Computed values

Within HSE12s+SOC, CaLiLuIn (F-43m) is found to have a theoretical bandgap of 0.0 eV.
Within HSE06 hybrid DFT, SrZnInAl2 (Imm2) is found to have a theoretical bandgap of 0.0 eV.
B3P2Sb (Imm2) was studied in HSE06 hybrid DFT, where its theoretical bandgap equals 1.2 eV.
zinc-blende BeSe (+2.25% [001]/[110] shear strain) was studied in GGA-PBEsol, where its theoretical bandgap equals 2.4 eV. In experiments on unstrained BeSe (F-43m), the band gap is 4.0 eV.
AuRbF$_4$ (Immm) was studied in HSE06 hybrid DFT, where its theoretical bandgap equals 4.4 eV.
Within GGA-PBEsol, WVN (P31m) is found to have a theoretical bandgap of 0.0 eV.
L12 Rh$_3$Nb ((111) in-plane biaxial strain of -2%) was studied in HISS, where its theoretical bandgap equals 0.0 eV.
Within r2SCAN+D3(BJ)-ATM, monoclinic SrC$_2$ is found to have a theoretical bandgap of 2.5 eV.
CuBa$_2$O$_3$ (Immm) (+1.5% (001) biaxial strain, out-of-plane dimension fixed) was studied in PBEsol+DMFT, where its theoretical bandgap equals 0.0 eV.
Within GGA-PBEsol, AgZnAu$_4$Cd$_2$Ba$_2$ (C222) is found to have a theoretical bandgap of 0.0 eV.
Within sX-LDA, wurtzite CdTe (P6$_3$mc) (under uniaxial strain of +1% in the [0001] direction) is found to have a theoretical bandgap of 1.3 eV. As measured, CdTe (wurtzite, P63mc) has a band gap of 1.53 eV (nanostructure, micro-photoluminescence).
TlHTe (P-1) was studied in PBEsol+D3(BJ), where its theoretical bandgap equals 0.5 eV.
Within AM05, Hg$_4$Mg$_2$Se$_5$S (Cm) ((100) in-plane biaxial strain of -0.75%) is found to have a theoretical bandgap of 0.3 eV.
Within HSE06 hybrid DFT, YAlSbAsO8 (I-4m2) (on the lattice of YScSbAsO8) is found to have a theoretical bandgap of 3.1 eV.
LaCuS2 (P3m1) (+1.5% shear strain between [0001] and [1-100]) was studied in GGA-PBEsol, where its theoretical bandgap equals 1.4 eV.
In$_3$AlTe$_4$ (Pm-3m) was studied in GGA-PBEsol, where its theoretical bandgap equals 0.0 eV.